monoclinic Cd₃O₂Cl₂ in P2₁/c by HSE06 -> calculated energy band gap 2.7 eV
ThNi2Si2 in I4/mmm, compare: structure by RPBE against the same structure -> relative energy ΔE_RPBE with respect to the trial's reported lower-energy structure 10 meV atom⁻¹
alpha-Rh₂O₃ by r2SCAN -> calculated direct band gap 1.20 eV; vs experiment: Rh2O3 (III, Pbca): band gap = 1.2 eV
Zn2Te3O8 in C2/c by r2SCAN+rVV10 -> formation enthalpy -1.3 eV per atom; vs experiment: formation enthalpy = -1722 kJ/mol (powder, 298.15 K, acid-solution calorimetry in 5 N HCl)
LiYPdSb in F-43m by r2SCAN -> density 7.01 g/cm³, energy relative to competing phases 270 meV atom⁻¹, cohesive energy 3.84 eV per atom, total DOS at the Fermi energy 0.41 per eV per atom
tetragonal Ca₃ZrN₄ in I4/mmm by r2SCAN+rVV10 -> width of the transparency window above the lowest plasmon 0.00 eV, width of the energy window where the principal components of Re ε differ in sign 0.22 eV, CIELAB chroma 11, CIELAB lightness 60, a* (redness/greenness) 3, b* 11
tetragonal Y₄NbTe₅ in I4/m by r2SCAN -> density 6.32 g/cm³, energy relative to competing phases 314 meV atom⁻¹, cohesive energy 4.61 eV per atom, total DOS at the Fermi energy 0.60 per eV per atom
orthorhombic MoCoB in Pnma by PBEsol, at 300 K with vibrations -> PBEsol volume at 300 K including vibrational effects 10.04 Å³/atom; vs experiment: volume = 10.39 Å³/atom (diffraction)
cubic Li₂BeF₄ in Fd3̄m by r2SCAN+rVV10 -> density 2.89 g/cm³, cohesive energy 4.88 eV per atom
orthorhombic UFeB₂ in Pnma by r2SCAN -> formation enthalpy -0.3 eV per atom
TlAuTe2 in C2/m by r2SCAN+rVV10 -> average volume per atom 32 Å³/atom
ScPd3Ag in Cmmm by r2SCAN -> net magnetic moment μ 0.0 μ_B/atom
monoclinic Ca₃La₂Pd₂ in C2/c by r2SCAN -> formation enthalpy -0.5 eV per atom
trigonal Cu₃S₄ in P3̄m1 by r2SCAN -> calculated energy band gap 0.0 eV
BaLa3O2 in R-3m by r2SCAN -> largest atomic magnetic moment 0.30 μB, volume magnetization μ_0M 0.00 T, Fermi-level spin polarization magnitude 0.0 %, lowest energy among non-FM spin configurations, referenced to FM -4 meV per magnetic atom
monoclinic BaTi₂Se₄ in P2/m by PBEsol (remark: the magnetic order is undecided) -> net magnetic moment μ 0.1 μ_B/atom
hexagonal Ba₄CdSi₆ in P6̄m2 by PBE -> spin polarization P of the electric current (P < 0 for minority spin) 0.0 %, ω_p,max/ω_p,mid 1.4
tetragonal Li₂MoOsAl₄ in P4/mmm by PBEsol -> formation enthalpy -0.2 eV per atom
cubic GaCl in Fm3̄m by vdW-DF3-opt2 -> density 3.22 g/cm³
tetragonal NaAuF₄ in I4/mcm by r2SCAN -> electron Fröhlich coupling constant α 7.03, mean LO-phonon energy E_LO 37 meV, high-frequency dielectric constant ε_∞ used in the polaron model 2.48, static dielectric constant ε_0 in the Fröhlich polaron model 4.9
WMn2P12 in C2/c by r2SCAN -> density 5.10 g/cm³, energy relative to competing phases 5 meV atom⁻¹, cohesive energy 3.99 eV per atom
orthorhombic SrNiO₂ in Cmcm by HSE06 -> calculated energy band gap 3.1 eV
monoclinic KTlAl₂Te₄ in Cc by r2SCAN -> net magnetic moment μ 0.0 μ_B/atom
orthorhombic AgGaSeS in I2₁2₁2₁ by a calculation of effective masses (r2SCAN on HSE06's structure, without spin-orbit coupling) -> depth of the highest opposite-spin valence state below the valence band maximum 0.00 eV, mean m* of the heavier charge carrier (r²SCAN) 0.93 m_e